With HSE, we obtain for Hf$_2$SrPb$_2$O$_7$ [I4/mmm] a density of 9.062 g/cm3, an average distance from each atom to its closest neighbor of 2.181 Å, a lattice constant a of 4.121 Å, a c-axis length of 20.96 Å and an avg. NN distance at the Pb site (9 neighbors) of 2.828 Å.
With PBEsol+SOC, we obtain for HfMoSe4 [C2/m, #12] a D(E) averaged from about 0.2 eV below to about 0.2 eV above E$_F$ of 0.728 states/eV per atom, a maximum spin magnetic moment on a single atom of 0.505 μ_B and a largest magnitude of the atomic orbital moment μ$_L$ of 0.024 μ_B.
With HSE12, we obtain for Zn$_3$BeTeS$_3$ [R3m] a calculated minimum direct energy gap of 2.804 eV, a m$_h$* (harmonic average over directions) of 0.415 mₑ, a Voigt–Reuss–Hill shear modulus of 36.75 GPa, a Hill-averaged Young's modulus of 94.14 GPa, an elastic modulus C$_{11}$ of 126.3 GPa and an elastic modulus C$_{12}$ of 46.06 GPa.
Calculations on NiSiS$_3$ [C2/m] (on the lattice of PdSiS3) with rVV10 yield a softest optical mode frequency at q = 0 (negative if unstable) of 50.31 cm-1.
Calculations on Zr3Sc3Ru2Pd4 [I4/mmm] with r²SCAN+SOC yield a V/N of 17.8 A^3/atom.
Calculations on alpha-vanadium(V) oxide (+3% biaxial strain in the (100) plane, other dimensions held) with GGA-PBEsol (remark: without LO-TO splitting) yield a highest optical phonon frequency at Γ of 1036 cm-1. Experimentally, unstrained V2O5 (Pmmn) has a highest zone-centre phonon of 992 cm⁻¹ (Raman spectroscopy).
With HSE, we obtain for CdMgBe$_2$Se$_4$ [I$\bar{4}$] a softest optical mode frequency at q = 0 (negative if unstable) of 77.97 cm-1.
With GGA-PBEsol, we obtain for CoPt2Al4 [R-3m] a V/N of 14.5 A^3/atom.
With r²SCAN+D3(BJ), we obtain for SnGa$_2$ZnO$_6$ [P$\bar{3}$m1] a ΔE$_f$ of -1.82 eV per atom.
With HSE, we obtain for Heusler InPd$_2$Mn (+0.75% biaxial strain in the (001) plane) a calculated band gap of 0.00 eV.
With GGA-PBEsol, we obtain for ZnCd3P8 [P1] an aggregate shear-wave velocity V$_S$ of 2.810 km s⁻¹ and a Θ$_D$ (elastic) of 333.6 K.
Calculations on Mo$_2$PtNbS$_8$ [P$\bar{6}$m2] with BEEF-vdW yield a V/N of 20.3 A^3/atom.
Calculations on ScAu3Al2 [P4/mmm] with LDA yield a V/N of 16.5 A^3/atom.
With HSE06+D3(BJ), we obtain for SbN$_9$ [R$\bar{3}$] (at 4 GPa) a calculated band gap of 3.31 eV.
With GGA-PBEsol, we obtain for NbMnRu2 [P4/mmm] a K$_0$ of 244 GPa.
With HSE, we obtain for SnPb$_2$Mg$_2$S$_5$ [R3m] (-2.4% uniaxial strain along [0001]) a calculated minimum direct energy gap of 1.073 eV, a strain energy per atom of 3.236 meV atom⁻¹ and a uniaxial stress (tension positive) of -1.872 GPa.